Benchmark for Cs3AlTe3 (P21/c)

Volume: experiment: 44.95 Å³/atom (293 K, diffraction) | calculated: r2SCAN meta-GGA 46.61 Å³/atom; r2SCAN+rVV10 44.32 Å³/atom